GW (G0W0@PBE) gives AlScO₃ [R32] (at 8 gigapascals) a calculated minimum vertical band gap of 7.205 eV. DFT (PBE) predicts that Nb2CN [P4/mmm] (+0.75% shear strain between [110] and [001]) has a calculated Eg of 0.00 eV. DFT (PBEsol) predicts that ordered Zr₀.₅Ti₀.₅O₂ [I4̄m2] has a mass density of 4.400 g/cm^3, an average nearest-neighbor distance of 1.980 Å, an a-axis lattice constant of 3.887 Å, a lattice constant c of 10.15 Å and a mean Zr-site bond distance (CN = 6) of 2.074 Å. When Zr0.5Ti0.5O2 (orthorhombic, Pbcn) is measured, the density is 5.15 g/cm³ (theoretical density from unit cell). DFT (PBEsol) gives Ti₂PbSrO₆ [Fm3̄m] a lowest q = 0 optical phonon frequency ν_opt (minus sign if imaginary) of -122.9 cm-1. HSE06 hybrid DFT gives Zn₄RbAs₃ [P4/mmm] a calculated minimum vertical band gap of 0.715 eV. In experiments on Zn4RbAs3 (P4/mmm), the band gap is 0.58 eV (polycrystal, Arrhenius fit of intrinsic resistivity above 595 K). CHGNet 0.3.0 (machine-learned potential) predicts that TiNbSr₂O₆ [P4/mmm] (applied [110]–[001] shear of +0.75%) has a total energy per atom referenced to zero strain of 0.117 meV/atom and a shear stress τ of 0.365 GPa. PET-OMat-S (machine-learned potential) predicts that NiCuSeTe [R3m] has a lowest q = 0 optical phonon frequency ν_opt (minus sign if imaginary) of 69.00 cm-1. PET-OMat-S (machine-learned potential) predicts that Ge₂N₂O [Cmc2₁] has an atomic volume of 14.3 Å^3/atom. In experiments on it, the volume is 13.68 Å³/atom (diffraction). PET-OMat-S (machine-learned potential) gives CdTe [P6₃/mmc] a formation energy from the elements of -0.33 eV per atom. In the lab, CdTe (F-43m) shows a formation enthalpy of -92.5 kJ/mol (single crystal, 298 K). rev-vdW-DF2 gives alpha-GeSe a calculated minimum vertical band gap of 0.875 eV. Experiment gives it a smallest direct gap of 1.15 eV (single crystal, room-temperature absorption). LAK gives RePtSe₂Te₂ [Pm] a density of states N(E) averaged over approximately EF ± 0.2 eV of 0.399 states/eV per atom. DFT (PBE) gives In₄P₂AsSb [C2] an atomic volume of 29.6 Å^3/atom. DFT (PBEsol) predicts that TiZrPb₂O₆ [P4/mmm] has a mass density of 8.176 g/cm^3, an average nearest-neighbor distance of 2.140 Å, an a-axis lattice constant of 4.055 Å, a lattice constant c of 8.024 Å and a mean Zr-site bond distance (CN = 6) of 2.054 Å. PET-MAD-S 1.6 (machine-learned potential) predicts that NbSiC₂ [P3m1] has a formation energy from the elements of -0.07 eV per atom. PBE+D3 gives Li3SbTe4 [Pmm2] a calculated Eg of 0.00 eV. DFT (PBEsol) predicts that K2NiF4-type MgRb₂F₄ has a formation energy from the elements of -3.13 eV per atom.